First-principles data

Crystal & Symmetry & Theory & Remark & Result & measured \\
\hline
Eu$_3$Pb & Pm$\bar{3}$m & r²SCAN & - & mean atomic volume 33 Å3/atom & - \\
RbSc$_2$HTe$_2$ & P4/mmm & r2SCAN+rVV10 & - & density ρ 4.49 g/cc; ΔE vs. competing phases 26 meV atom⁻¹; E$_{coh}$ per atom 3.92 eV per atom; Fermi-level density of states 0.23 per eV per atom & - \\
Ba$_2$TiGe$_2$O$_8$ & P4bm & r²SCAN & - & ΔH$_f$ -2.7 eV per atom & - \\
Zr4Co3Ni2Al3 & Amm2 & r2SCAN+rVV10 & - & magnetic moment 0.0 μB/atom & - \\
WCoSi & P4$_1$22 & r²SCAN & - & density ρ 12.41 g/cc; ΔE vs. competing phases 29 meV atom⁻¹; E$_{coh}$ per atom 6.11 eV per atom; Fermi-level density of states 0.58 per eV per atom & - \\
AgRuF6 & P42/mcm & r2SCAN+rVV10 & - & maximum local moment m$_{max}$ 1.60 Bohr magnetons; saturation magnetization 0.00 T; energy change from FM to the most stable non-FM ordering -1 meV per magnetic atom & - \\
Na3Fe7O12 & C2/m & r2SCAN+U & - & mean atomic volume 11 Å3/atom & - \\
RhBeAl & Pnma & r²SCAN & - & density ρ 6.47 g/cc; ΔE vs. competing phases 257 meV atom⁻¹; E$_{coh}$ per atom 4.89 eV per atom; Fermi-level density of states 0.34 per eV per atom & - \\
BaNi$_2$ThO$_6$ & Fm$\bar{3}$m & r2SCAN+U & - & magnetic moment 0.2 μB/atom & - \\
TiAs & P6$_3$/mmc & r²SCAN & - & density ρ 5.90 g/cc; ΔE vs. competing phases -156 meV atom⁻¹; E$_{coh}$ per atom 4.84 eV per atom; Fermi-level density of states 0.47 per eV per atom & - \\
LiAg8Ti4Cl24 & C2/m & r2SCAN+U+rVV10 & - & mean atomic volume 23 Å3/atom & - \\
Na$_2$Ba$_2$OTe$_2$ & I4/mmm & a fit to the RPA's screening (on r2SCAN's bands) & - & screening parameter 1.15 Å⁻¹ & - \\
NaPS3 & R-3 & HSE & - & ΔH$_f$ -0.4 eV per atom & - \\
K2LiScP2 & P-4m2 & r2SCANh & - & calculated E$_g$ (direct) 2.84 eV; density ρ 2.16 g/cc; ΔE vs. competing phases -34 meV atom⁻¹ & - \\
Li$_2$AgB$_2$ & R$\bar{3}$m & r²SCAN & - & contribution of boron p states to the DOS at the Fermi energy 0.091 per eV per atom of any kind & - \\
BaPb2F6 & Pnma & HSEsol & - & magnetic moment 0.0 μB/atom & - \\
MnSbF$_8$ & C2/m & r2SCAN+U+rVV10 & - & calculated E$_g$ (direct) 2.16 eV & - \\
LiCaRu$_2$P$_2$ & P4mm & r²SCAN & - & mean atomic volume 17 Å3/atom & - \\
Cs$_2$(N$_3$)Br & P4/mbm & the RPA on formation and cohesion (on PBEsol's orbitals) & - & cohesive energy in the random-phase approximation 3.51 eV per atom; compound formation energy from RPA total energies -0.71 eV per atom & - \\
TlNO2 & P31 & GGA-PBEsol & - & calculated band gap 1.7 eV & - \\
AuScO$_2$ & P6$_3$/mmc & HSE & - & mean atomic volume 14 Å3/atom & - \\
Na$_3$MoO$_4$ & Pmn2$_1$ & r2SCAN+U & the magnetic order is undecided & maximum local moment m$_{max}$ 0.44 Bohr magnetons; saturation magnetization 0.09 T; energy change from FM to the most stable non-FM ordering 0.0 meV per magnetic atom & - \\
CoNi$_5$Cu & Cm & r²SCAN & - & mean atomic volume 11 Å3/atom & - \\
Rb$_3$NaMgTeO$_6$ & C2 & HSE & - & calculated E$_g$ (direct) 4.51 eV & - \\
Rb$_2$AgVSe$_4$ & Fddd & r2SCAN+rVV10 & - & density ρ 4.45 g/cc; ΔE vs. competing phases -27 meV atom⁻¹; E$_{coh}$ per atom 3.58 eV per atom & - \\
GdAu$_2$In & Fm$\bar{3}$m & GGA-PBE & - & mean atomic volume 22 Å3/atom & volume = 20.89 Å³/atom (diffraction) \\
Hg3Te2At2 & I212121 & HSE & - & calculated E$_g$ (direct) 1.87 eV & - \\
RbLiHfO$_3$ & C2/m & r2SCANh & - & calculated band gap 5.2 eV & - \\
SiH$_4$ & P2$_1$/c & r2SCAN+D4 & - & crystal lattice energy 18.0 kJ mol⁻¹ & - \\
TlVCl$_3$ & P6$_3$/mmc & HSE & - & calculated band gap 3.4 eV & - \\
MgSb$_2$O$_6$ & P$\bar{3}$1m & GGA-PBE & - & mean atomic volume 12 Å3/atom & MgSb2O6 (P42/mnm): volume = 10.97 Å³/atom (diffraction) \\
MgCoMnO4 & Imma & r2SCAN+U & - & ΔH$_f$ -2.0 eV per atom & - \\